perovskite CrCaO3 by DFT (r2SCAN) -> volume per atom 10.4 Å3/atom
Hf4N3 [R3m] by OFR2 -> volume per atom 13.1 Å3/atom
Ta3Te2 [I4/mmm] by vdW-DF-cx -> volume per atom 21.9 Å3/atom
Pd2Ga [Pnma] by DFT (r2SCAN) -> volume per atom 14.6 Å3/atom; vs lab value: volume 14.54 Å³/atom (diffraction)
rubidium disulfide (Rb2S2) [P-62m] by r²SCAN+rVV10 -> volume per atom 33.9 Å3/atom; vs lab value: Rb2S2 (R-3m): volume 39.38 Å³/atom (diffraction)
Nb5Hf5C9 [Cm], no spin by DFT (r2SCAN) -> volume per atom 12.4 Å3/atom
PdDy2Tb [Pnma] by DFT (r2SCAN) -> volume per atom 27.5 Å3/atom
InZn2AgTe4 [I-4] by DFT (r2SCAN) -> volume per atom 31.1 Å3/atom
AlGd3N [Pm-3m] by DFT (r2SCAN) -> volume per atom 22.6 Å3/atom
Hf4InN [P2/m] by DFT (PBEsol) -> volume per atom 18.3 Å3/atom
Chevrel phase LiMo6Se8 [R-3] by DFT (r2SCAN) -> volume per atom 20.9 Å3/atom
Al2PtSc [Cmcm] by DFT (r2SCAN) -> volume per atom 17.3 Å3/atom
IrLa5Se4 [I4/m] by DFT (r2SCAN) -> volume per atom 28.7 Å3/atom
Mn5Li2F12 [P21/c] by r²SCAN+U -> volume per atom 12.5 Å3/atom
Ir3Ru [I4/mmm] by DFT (r2SCAN) -> volume per atom 14.0 Å3/atom
TiDySi [P4/nmm] by DFT (r2SCAN) -> volume per atom 20.5 Å3/atom
NdLi3Te3 [R-3] by r²SCAN+rVV10 -> volume per atom 28.6 Å3/atom
NaAl12 [I4/mmm] by DFT (r2SCAN) -> volume per atom 17.6 Å3/atom
Co3Fe [Pm-3m] by DFT (r2SCAN) -> volume per atom 11.1 Å3/atom
GaZr3C4 [Pm-3m] by DFT (r2SCAN) -> volume per atom 12.7 Å3/atom
Ba2SiTe2S2 [P-1] by r²SCAN+rVV10 -> volume per atom 32.4 Å3/atom
Hf3Ti7Ga3Sb3 [P-62m] by DFT (r2SCAN) -> volume per atom 18.4 Å3/atom
Sc4Y3LaO12 [Pm] by hybrid DFT (HSE06) -> volume per atom 12.5 Å3/atom
Pt5Mn3 [Cmmm] by DFT (r2SCAN) -> volume per atom 14.8 Å3/atom
CaAg2Te2 [P-3m1] by r²SCAN+rVV10 -> volume per atom 27.0 Å3/atom
VCu7Lu24O48 [P1] by r²SCAN+U -> volume per atom 12.2 Å3/atom
Al4Co2Mn [I4/mmm] by DFT (r2SCAN) -> volume per atom 12.6 Å3/atom
Pt3Ni2 [Cmmm] by DFT (r2SCAN) -> volume per atom 13.6 Å3/atom
Cu2Zr2Si3 [P4/nmm] by DFT (r2SCAN) -> volume per atom 15.5 Å3/atom
G-phase Ni16Nb6Si7 by DFT (r2SCAN) -> volume per atom 12.0 Å3/atom
Ta3Pb5O12F [P63/m] by DFT (r2SCAN) -> volume per atom 17.4 Å3/atom
RuNi3Si4 [Pm] by DFT (r2SCAN) -> volume per atom 12.3 Å3/atom